## ZnAl2O4 spinel (space group Fd-3m), biaxial ε∥ = -2.4%, (001) plane
DFT (PBEsol) results
remark: doubtful
hole effective mass mh* harmonically averaged over directions: 0.948 mₑ

## HfSnN2F2 (space group P-4m2)
revPBE results
hole effective mass mh* harmonically averaged over directions: 1.783 mₑ

## Pb3ZrTi2O9 (space group Pmm2), +2% biaxial strain in the (001) plane, other dimensions held
GLLB-SC results
remark: doubtful
hole effective mass mh* harmonically averaged over directions: 0.690 mₑ

## ordered W0.5Mo0.5SeTe (space group P-6m2)
DFT-LDA results
hole effective mass mh* harmonically averaged over directions: 0.625 mₑ

## Ba3ZrSn2O9 (space group P4/mmm)
DFT (PBE) results
hole effective mass mh* harmonically averaged over directions: 1.542 mₑ

## Ba3Mn2O8 (space group R-3m), uniaxially strained by +1% along [0001]
DFT (PBEsol) results
remark: doubtful
hole effective mass mh* harmonically averaged over directions: 4.672 mₑ

## ordered AlSe0.5S0.5, 2D sheet, -2% in-plane biaxial strain
DFT (PBEsol) results
remark: doubtful
hole effective mass mh* harmonically averaged over directions: 0.321 mₑ

## orthorhombic NaOH, uniaxially strained by -0.5% along [100]
WC results
remark: doubtful
hole effective mass mh* harmonically averaged over directions: 1.402 mₑ

## PbAl2TiO6 (space group I-42m)
RPBE results
remark: doubtful
hole effective mass mh* harmonically averaged over directions: 1.189 mₑ

## ordered InGa0.5Al0.5O3 (space group R3)
DFT (PBEsol) results
hole effective mass mh* harmonically averaged over directions: 1.932 mₑ

## SnGeO2 (space group P4mm)
DFT (PBEsol) results
hole effective mass mh* harmonically averaged over directions: 1.377 mₑ

## LiSbSe2 (space group P3m1)
TPSS results
hole effective mass mh* harmonically averaged over directions: 0.080 mₑ

## K2CoI4 (space group P2_1/m), biaxial ε∥ = -0.8%, (001) plane
DFT (PBEsol) results
remark: doubtful
hole effective mass mh* harmonically averaged over directions: 2.661 mₑ

## ordered Sn0.25Si0.25Ge0.5O2 (space group C2/m), C2/m-type order, 33% pairs of dissimilar atoms
RPBE results
hole effective mass mh* harmonically averaged over directions: 1.422 mₑ

## Ag6Cl5I (space group Cmmm)
DFT (PBEsol) results
hole effective mass mh* harmonically averaged over directions: 0.482 mₑ

## GaAl2BN4 (space group Pm)
DFT (r2SCAN) results
hole effective mass mh* harmonically averaged over directions: 0.683 mₑ

## ordered WS1.25Se0.75 (space group Pm), +1% (001) biaxial strain, out-of-plane dimension fixed
GFN1-xTB (tight binding) results
hole effective mass mh* harmonically averaged over directions: 0.722 mₑ
E(ε) − E(0): 2.507 meV atom⁻¹
mean biaxial stress (tension positive): 2.214 GPa

## B5P3As2 (space group R3m), +2% biaxial strain in the (0001) plane
DFT (r2SCAN) results
hole effective mass mh* harmonically averaged over directions: 0.255 mₑ
E(ε) − E(0): 12.05 meV atom⁻¹
mean biaxial stress (tension positive): 7.727 GPa

## ordered In0.5Ga0.375Al0.125N (space group Pm), biaxial ε∥ = -1%, (001) plane
DFT (PBE) results
hole effective mass mh* harmonically averaged over directions: 0.225 mₑ
E(ε) − E(0): 2.193 meV atom⁻¹
mean biaxial stress (tension positive): -2.477 GPa

## GeSi2O6 (space group C222)
SCAN results
remark: doubtful
hole effective mass mh* harmonically averaged over directions: 3.073 mₑ

## ordered Cd0.75Zn0.25Se (space group P2_1), uniaxially strained by +1.5% along [001]
DFT (PBEsol) results
hole effective mass mh* harmonically averaged over directions: 0.181 mₑ
E(ε) − E(0): 0.790 meV atom⁻¹
uniaxial stress (tension positive): 0.717 GPa

## ordered W0.25Mo0.75Se2 (space group Imm2)
DFT-LDA results
hole effective mass mh* harmonically averaged over directions: 0.946 mₑ

## Cu2O (space group Pn-3m), biaxial ε∥ = +2.4%, (110) plane
DFT (PBEsol) results
hole effective mass mh* harmonically averaged over directions: 0.338 mₑ
E(ε) − E(0): 1.521 meV atom⁻¹
mean biaxial stress (tension positive): 0.895 GPa
lab value: unstrained Cu2O (cuprite, Pn-3m): hole mass 0.58 m_e

## LiCl (space group I4/mmm)
LDA (VWN) results
remark: doubtful
hole effective mass mh* harmonically averaged over directions: 1.118 mₑ

## H4MnO2BrCl (space group Cm), uniaxially strained by +1.5% along [010]
DFT (PBE) results
remark: doubtful
hole effective mass mh* harmonically averaged over directions: 2.048 mₑ

## Cs2AgSbCl6 double perovskite (space group Fm-3m), +5.4% shear strain between [110] and [001]
BLYP results
remark: doubtful
hole effective mass mh* harmonically averaged over directions: 0.493 mₑ

## InAlSb2 (space group P3m1)
DFT (PBEsol) results
hole effective mass mh* harmonically averaged over directions: 0.085 mₑ
G_VRH: 23.97 GPa
Hill Young's modulus EH: 61.63 GPa
elastic modulus C11: 83.07 GPa
elastic modulus C12: 33.48 GPa

## LaYAl2O6 (space group I-42m), uniaxially strained by +0.8% along [100]
DFT (PBEsol) results
hole effective mass mh* harmonically averaged over directions: 1.089 mₑ
E(ε) − E(0): 0.642 meV atom⁻¹
uniaxial stress (tension positive): 2.381 GPa

## ordered Hf0.5Ti0.5O2 (space group Pmmm), uniaxially strained by -0.75% along [010]
rSCAN results
hole effective mass mh* harmonically averaged over directions: 2.082 mₑ
E(ε) − E(0): 0.981 meV atom⁻¹
uniaxial stress (tension positive): -3.327 GPa

## cubic perovskite CsPbBr3, +2.25% [001]/[110] shear strain
DFT (PBEsol) results
hole effective mass mh* harmonically averaged over directions: 0.137 mₑ
E(ε) − E(0): 0.254 meV atom⁻¹
σ_shear: 0.089 GPa
lab value: unstrained CsPbBr3 (Pnma): hole mass 0.26 m_e (angle-resolved photoelectron spectroscopy)

## SiGe2N4 (space group P21/m), +4.5% shear strain between [001] and [010]
DFT (PBEsol) results
hole effective mass mh* harmonically averaged over directions: 1.338 mₑ

## Pb3Sn2Se2Te3 (space group I4mm), uniaxially strained by -1.5% along [110]
DFT (PBEsol) results
remark: doubtful: the gap is so narrow that the bands may be inverted
hole effective mass mh* harmonically averaged over directions: 0.157 mₑ